When MgLaSn (space group P31m) is calculated with TM, the electronic density of states near the Fermi level (within about 0.4 eV) is 0.769 states/eV per atom.
When the (10$\bar{1}$1) surface plane of Li$_2$CaAg$_2$As$_2$ (space group R$\bar{3}$m) (7.5-Å-thick slab) is calculated with HISS, the calculated E$_g$ is 0.99 eV.
When the (0001) surface plane of C40 TiSi$_2$ (space group P6$_2$22) (6.5-Å-thick slab) is calculated with HSE03, the electronic density of states near the Fermi level (within about 0.2 eV) is 0.613 states/eV per atom.
We ran PBEsol on ZrNiGa (space group P-62m) and found that its electronic density of states near the Fermi level (within about 0.4 eV) is 0.502 states/eV per atom.
When Ga2Al2PAs3 (space group Pmm2) is calculated with r2SCAN, the lattice parameter a is 3.975 Å, the cell length b is 7.955 Å, the c-axis lattice parameter is 5.610 Å, the volumetric mass density is 4.205 g/cm³, the average distance from each atom to its closest neighbor is 2.413 Å and the average bond length from As to its 4 closest atoms is 2.449 Å.
When Nb3ReSe8 (space group Cm) is calculated with r2SCAN+D3(BJ), the E$_f$ is -0.88 eV per atom.
We ran r2SCAN+SOC on the (11$\bar{2}$0) surface plane of Mg$_4$Pd$_2$GaAl (space group P$\bar{6}$m2) (10.9-Å-thick slab) (remark: doubtful: it includes the strain energy of another functional's geometry) and found that its specific surface energy is 1.20 J m⁻².
We ran HSEsol on Mg6S4TeSe (space group P1) (remark: doubtful: it includes the strain energy of another functional's geometry) and found that its excess enthalpy over a mechanical mixture of Cm Mg$_3$S$_2$Se and Cm Mg$_3$S$_2$Te is 0.214 meV atom⁻¹.
When the (101) surface plane of Ti$_4$WGe$_3$ (space group I4/mcm) (4.5-Å-thick slab) is calculated with PBEsol, the specific surface energy is 2.06 J m⁻².
We ran HSE06 on the (10$\bar{1}$1) surface plane of Ir$_3$Zn$_2$ (space group R$\bar{3}$m) (4.7-Å-thick slab) and found that its calculated E$_g$ is 0.00 eV.
We ran r2SCAN on orthorhombic La₃CeCo₂Ni₂N₂ (space group Fmmm, orthorhombic) (remark: doubtful) and found that its E$_f$ is -0.57 eV per atom.
When the (100) surface plane of BaNiAuP (space group P4/nmm) (7.7-Å-thick slab) is calculated with HISS (remark: doubtful: it includes the strain energy of another functional's geometry), the specific surface energy is 0.75 J m⁻².
We ran PBEsol on the (10$\bar{1}$0) surface plane of Zr$_2$Si (space group P$\bar{6}$2m) (6.3-Å-thick slab) and found that its E$_{vac}$ − E$_F$ is 3.79 eV.
We ran r2SCAN on the (010) surface of MgCdTe2 (space group Cm) (6.9 Å film) and found that its specific surface energy is 0.35 J m⁻².
We ran HSE06 on K substituting for Ti in tetragonal SrTiO3 (space group I4/mcm) (1 in 8) and found that its calculated max. energy gap near E$_F$ is 1.866 eV, its calculated HOMO-LUMO gap is 0.102 eV, its net μ$_{spin}$ per cell is 3 μ_B and its largest on-site spin moment is 0.425 μ_B. When undoped SrTiO3 (perovskite, I4/mcm) is measured, the band gap is 3.26 eV (single crystal, 3 K, optical absorption).
When a neutral Sc vacancy (V$_{Sc}$) (site 2 of 3) in Sc$_5$ZrIn$_4$ (space group P4/mmm) (40-atom supercell) is calculated with r2SCAN, the average outward displacement of the defect's nearest neighbors is -0.078 Å and the maximum host-atom displacement is 0.122 Å.
When the (001) surface plane of BaPt$_4$Si$_4$ (space group I4/m) (6.9-Å-thick slab) is calculated with optB88-vdW, the electronic density of states near the Fermi level (within about 0.2 eV) is 0.431 states/eV per atom.
When a neutral Ti-on-Pd antisite (Ti$_{Pd}$) (14-fold site) in Ti$_3$Pd$_4$ (space group R$\bar{3}$) (28-atom supercell) is calculated with r2SCAN+SOC, the electronic density of states near the Fermi level (within about 0.4 eV) is 1.049 states/eV per atom.
When the (100) surface of Sc3SnO (space group P4/mbm) (12.3 Å film) is calculated with BEEF-vdW, the E$_{vac}$ − E$_F$ is 2.97 eV.
We ran r2SCAN+D3(BJ)-ATM on the (010) surface of K3Na2I5 (space group Immm) (3.4 Å film) and found that its E$_{vac}$ − E$_{VBM}$ is 5.93 eV.
When the (10-11) surface of Hf3N4 (space group R-3m) (14.6 Å film) is calculated with PBEsol, the specific surface energy is 1.18 J m⁻².
We ran BLYP on La$_3$LuCo$_2$Sn$_5$ (space group Cm) and found that its electronic density of states near the Fermi level (within about 0.4 eV) is 0.807 states/eV per atom.
When BaCo2Ga5 (space group Immm) is calculated with r2SCAN, the calculated E$_g$ is 0.00 eV.
When Cd5STe4 (space group Imm2) is calculated with HSE06, the calculated E$_g$ is 1.32 eV.
When the (11$\bar{2}$0) surface plane of MgYAlGe$_2$ (space group P3m1) (4.2-Å-thick slab) is calculated with HISS, the E$_{vac}$ − E$_{VBM}$ is 4.49 eV.
When MgCoCuO3 (space group Pmn21) is calculated with BEEF-vdW (remark: doubtful), the spin polarization ratio near the Fermi energy is -45.72 %.
We ran LDA on PuRu (space group Pm$\bar{3}$m) (remark: doubtful) and found that its magnetic moment is 2.12 μ_B/atom.
We ran AM05+U on N substituting for O (5-fold site) in Na2UO4 (space group Pbam) (12.5% N) (remark: doubtful) and found that its net μ$_{spin}$ per cell is 1 μ_B.
When K2CeCu2S4 (space group C2/m) is calculated with PBEsol, the E$_f$ is -1.21 eV per atom.
When Sr substituting for La in LaIr2Al3 (space group P6/mmm) (1 in 6) is calculated with PBEsol, the energy of substitution is 1.04 eV.
We ran r2SCAN on a neutral Cu vacancy (V$_{Cu}$) in AuAgCu$_2$ (space group P4/mmm) (32-atom cell, chemical potentials of the pure elements) and found that its formation enthalpy is 0.49 eV.
When a Mo substitutional on W (Mo$_{W}$) in WIrO$_6$ (space group Fm$\bar{3}$m) (site fraction 1/4) is calculated with r2SCAN, the lattice parameter a is 7.529 Å and the mean distance between the dopant and its 6 nearest neighbours is 1.889 Å.